MnBi3S6 (space group P21/m) / HSE06 / theoretical lowest direct bandgap 1.15 eV / theoretical E_gap with SO coupling 1.00 eV
WS2 (space group P-6m2) / HSE06 / theoretical lowest direct bandgap 2.31 eV / theoretical E_gap with SO coupling 1.80 eV / theoretical SOC-corrected minimum direct gap 2.01 eV [experiment: WS2 (P-6m2): optical gap = 2.0 eV (film, 1 layer, photoluminescence); WS2 (P63/mmc): smallest direct gap = 1.98 eV (300 K, A exciton transition energy, exciton binding not added)]
Tl2Pu2HfSe6 (space group C2/m) / r2SCAN+rVV10 / theoretical lowest direct bandgap 0.54 eV / theoretical E_gap with SO coupling 0.53 eV
Na3PrNd2Te6 (space group C2/m) / HSE06 (remark: 4f levels left out) / theoretical lowest direct bandgap 2.26 eV / theoretical E_gap with SO coupling 1.42 eV / theoretical SOC-corrected minimum direct gap 2.13 eV
Rb2CsSb2Br9 (space group P-3m1) / HSE06 / theoretical lowest direct bandgap 2.33 eV / theoretical E_gap with SO coupling 2.18 eV / theoretical SOC-corrected minimum direct gap 2.22 eV
alpha-cobaltous sulfate / HSE06 / theoretical lowest direct bandgap 4.86 eV
Sr2LaBiO6 (space group C2/m) / r2SCAN / theoretical lowest direct bandgap 2.71 eV / theoretical E_gap with SO coupling 2.45 eV
ZrGeF6 (space group Cmme) / HSE06 / theoretical lowest direct bandgap 5.93 eV / theoretical E_gap with SO coupling 5.93 eV